Task: estimate the r2SCAN result for Ca2Pd3Bi2 in C2/m, #12.
Answer: Fermi-level DOS including spin-orbit effects 0.45 per eV per atom

Q: What does r²SCAN shifted to the HSE06 gap give for Cd(SO2)2(AsF6)2 in Fdd2?
A: The n (E ∥ a, λ = 589 nm) is 1.55, the index of refraction along b at a wavelength of 589 nm is 1.59 and the c-axis refractive index at 589 nm is 1.53.

Task: estimate the r2SCAN result for LaPdAuZn in R3m, #160.
Answer: ε_1 at 633 nm -8.1 and imaginary part of the relative permittivity at 633 nm 11

Q: What does r²SCAN+rVV10 give for C6H12CaO12S2 in P-1?
A: The V/N is 10.3 A^3/atom.
In the lab, C6H12CaO12S2 (P-1) shows a volume of 10.56 Å³/atom (295 K, diffraction).